Simulation summary

formula & symmetry & case & functional & remark & calculated electronic band gap [eV] & experiment \\
\hline
Al3BP4 & Cm & (010) facet, 7.4 Å thick film & PBE0@PBE & - & 3.03 & - \\
ε-gallium telluride & - & - & PBE+D3(BJ) & - & 0.21 & GaTe (C2/m): band gap 1.79 eV (roughly, extrapolated from 10 K, by photoreflectance, on a single crystal) \\
AlAs2Ga3N2 & Pm & - & PBE & - & 0.00 & - \\
WZ gallium arsenide & - & (11-20) facet, 12.0 Å thick film & PBE & - & 1.13 & bulk GaAs (zincblende, F-43m): band gap 1.43 eV \\
W2Se3Te & C2/m & - & PBE+D3(BJ) & - & 0.73 & - \\
Be2CCaS & P3m1 & (11-20) facet, 3.4 Å thick film & PBE & - & 1.11 & - \\
Ru2SSb2Te & P2_1 & (001) facet, 6.0 Å thick film & PBE & - & 0.00 & - \\
AlGaInN3 & P2_1 & - & HSE06@PBE & - & 2.86 & - \\
silicon (Si) & C2/m & (001) facet, 20.4 Å film with H-terminated surfaces & revPBE & - & 0.64 & bulk Si (Fd-3m): band gap 1.17 eV (0 K) \\
MgO2Zn & P3m1 & - & PBE+D3 & - & 1.80 & Mg0.5Zn0.5O (alloy): band gap 4.5 eV (film, metastable solid solution) \\
HfO8SiTiZr & I-4m2 & - & GW (G0W0 from PBE) & - & 5.87 & - \\
hafnium titanate (HfTiO4) & P2/c & (001) facet, 5.1 Å thick film & r2SCAN & - & 3.36 & HfTiO4 (orthorhombic, Pbcn): optical gap 3.42 eV (film, annealed, indirect allowed transition, XPS Hf:Ti 0.38:0.62, optical absorption) \\
Co3Fe4Ni3Pd2 & P321 & - & WC & - & 0.00 & - \\
LiBiHf2O6 & R3 & - & PBEsol & doubtful & 3.06 & - \\
hexagonal close-packed yttrium & - & (11-20) facet, 5.4 Å thick film & r2SCAN & - & 0.00 & bulk Y (α, P63/mmc): band gap 0 eV (a metal, no gap) \\
As4FeNi & R-3m & (11-20) facet, 4.1 Å thick film & RPBE & doubtful & 0.00 & - \\
AlN3Sc2 & C2/c & (010) facet, 9.3 Å thick film & PBEsol & - & 0.74 & - \\
Sb4SeTe5 & Cm & - & HSE06@PBE & - & 0.53 & - \\
C2PbSi & R3m & (11-20) facet, 3.4 Å thick film & PBEsol+D3(BJ) & - & 0.61 & - \\
In2O3 & Pbcn & (010) surface, 8.3 Å film & PBE0@PBE & - & 2.36 & bulk In2O3 (cubic bixbyite, Ia-3): band gap 2.7 eV (single crystal, photoemission) \\
Hf2CN & R-3m & (10-10) surface, 4.6 Å film & LDA & - & 0.00 & - \\
double perovskite strontium nickel tungstate & I4/m & (100) facet, 11.2 Å thick film & HSE06 & not the ground state & 2.88 & Sr2NiWO6 (I4/m): optical gap 3.17 eV (from a Tauc plot for direct transitions, at room temperature, by diffuse reflectance, on a powder) \\
halite (sodium chloride) & - & - & PBE0@PBE & - & 7.30 & band gap 8.5 eV (rock-salt, approximate) \\
hafnium disulfide (HfS2) & I-42d & (110) facet, 7.8 Å thick film & PBEsol & doubtful: the cells may differ in a second way, such as a distortion that only some of them made, so their differences needn't come from the stated change & 1.77 & bulk HfS2 (P-3m1): band gap 1.9 eV \\